| compound | space group | system | theory | remark | result | expt. |
|---|---|---|---|---|---|---|
| GaLa3 | Pm-3m | - | PET-OMat-S (machine-learned potential) | without LO-TO splitting | maximum zone-center phonon frequency (no LO-TO splitting) 98 cm-1 | - |
| ZnCdC4N4S4 | I-4 | under uniaxial strain of -1.2% in the [001] direction | GGA-PBEsol | - | reciprocal of the direction-averaged inverse hole effective mass 3.760 m_0; strain energy Es 0.095 meV per atom; σ_uniaxial (tensile > 0) -0.028 GPa | - |
| cristobalite-type BAsO4 | I-4 | - | CHGNet 0.3.0 (machine-learned potential) | - | volume 12.0 A^3/atom | volume 11.26 Å³/atom (diffraction) |
| Sn2ZnNi | P-3m1 | (11-20)-plane biaxial strain: -1.5% | GGA-PBEsol | - | lattice parameter along the a axis 4.132 Å; c lattice constant 4.904 Å; density ρ 8.161 g/cc; mean nearest-neighbour distance 2.528 Å; minimum first-shell coordination distance d_min of Zn 2.452 Å; longest Zn–X distance (X = first-shell neighbor) 2.796 Å | - |
| CsPbI3 | Pm-3m | - | HSE06 | - | theoretical minimum direct band gap 1.668 eV | - |
| Ga4Na | I4/mmm | (001)-plane biaxial strain: -1.2% | r²SCAN | - | average DOS within approximately ±0.2 eV of the Fermi level 0.176 states/eV per atom; strain energy Es 2.245 meV per atom; ⟨σ∥⟩ (tension positive) -1.431 GPa | - |
| MgNaAs | P4/nmm | under uniaxial strain of -1.5% in the [100] direction | GGA-PBEsol | without LO-TO splitting | maximum zone-center phonon frequency (no LO-TO splitting) 314 cm-1 | - |
| Ba2TiSnO6 | P4/mmm | -0.5% biaxial strain in the (001) plane | LDA | - | theoretical minimum direct band gap 2.096 eV | - |
| WHf2 | Cmmm | - | LDA | - | average DOS within approximately ±0.2 eV of the Fermi level 1.256 states/eV per atom | - |
| Nb2TaK3O9 | P4mm | under uniaxial strain of +2% in the [110] direction | HSE06@PBE | - | theoretical minimum direct band gap 4.066 eV | - |
| AgNaCl2 | P3m1 | - | MACE-MPA-0 (machine-learned potential) | - | formation enthalpy -1.21 eV/atom | - |
| ZrHfO4 | P-4m2 | under uniaxial strain of +2.4% in the [001] direction | GW (G0W0@LDA) | - | theoretical minimum direct band gap 6.266 eV | - |
| NiC2N2S2 | - | 2D slab | LDA | - | work function Φ 5.22 eV | - |
| Ti3CaBa2O9 | P-3m1 | - | vdW-DF-C09 | - | theoretical minimum direct band gap 2.004 eV | - |
| In2Te3 | - | 2D slab, using the Sb2Te3 cell parameters | PBEsol+D3 | - | E_vac − E_CBM 4.20 eV | - |
| GaScN2 | P4/mmm | - | GGA-PBEsol | - | volume 10.4 A^3/atom | - |
| AlCdZn | P4mm | under uniaxial strain of -2% in the [110] direction | PET-OMat-S (machine-learned potential) | - | volume 19.1 A^3/atom | - |
| Mo2SiGe3 | Pm | at 15 GPa | TPSS | - | average DOS within approximately ±0.4 eV of the Fermi level 0.115 states/eV per atom | - |
| BiPb2TaO6 | Pmm2 | - | MACE-MPA-0 (machine-learned potential) | - | frequency of the lowest Γ-point optical mode (negative values denote imaginary frequencies) -116.7 cm-1 | - |
| anatase HfO2 | - | - | GGA-PBEsol | doubtful: it includes the strain energy of another functional's geometry | ΔE vs. fluorite phase -31.53 meV per atom | - |
| Al2Ru3Cu | P-3m1 | - | GGA-PBEsol | - | average DOS within approximately ±0.2 eV of the Fermi level 1.122 states/eV per atom | - |
| Mn2CsP2 | I4/mmm | ferromagnetic configuration | WC | - | net magnetization 0.70 Bohr magnetons per atom | - |
| 4H-Ge | - | at 3 GPa | GGA-PBE | - | volume 22.9 A^3/atom | Ge (Fd-3m) at ambient pressure: volume 22.63 Å³/atom (298 K, diffraction) |
| VTaO5 | Pm | - | GGA-PBEsol | - | formation enthalpy -2.58 eV/atom | - |
| Mo2NbCoO10 | P4mm | - | GGA-PBE | - | formation enthalpy -1.88 eV/atom | - |
| Al2GaN2As | P3m1 | - | GGA-PBE | - | compression modulus 106 GPa | - |
| NbSeTe | P-6m2 | - | PBE+D3(BJ) | - | formation enthalpy -0.63 eV/atom | - |
| Ru3PtRh2 | P3m1 | -3% biaxial strain in the (0001) plane | GGA-PBE | - | electronic density of states at the Fermi level N(EF) 1.136 states/eV per atom | - |
| BaPbSn2O6 | P4/mmm | +0.8% biaxial strain in the (001) plane | HSE06@PBE | - | theoretical minimum direct band gap 2.947 eV | - |
| MnLiNBr | P-6m2 | at 4 GPa | PBE+D3(BJ) | - | lattice parameter along the a axis 3.022 Å; c lattice constant 12.05 Å; density ρ 5.427 g/cc; mean nearest-neighbour distance 2.226 Å; avg. NN distance at the Mn site (6 neighbors) 2.323 Å | - |
| 2H-WSSe | P63mc | - | GFN1-xTB (tight binding) | - | elastic stiffness coefficient c33 88.19 GPa; elastic stiffness coefficient c44 15.04 GPa | - |
| Ge4SSeTe2 | Pm | -2% biaxial strain in the (001) plane | rev-vdW-DF2 | - | volume 24.7 A^3/atom | - |